DFT (r2SCAN) run on α-magnesium dihydride [P4₂/mnm] finished: volume per atom = 10.0 Å3/atom [measured: volume 10.27 Å³/atom (diffraction)]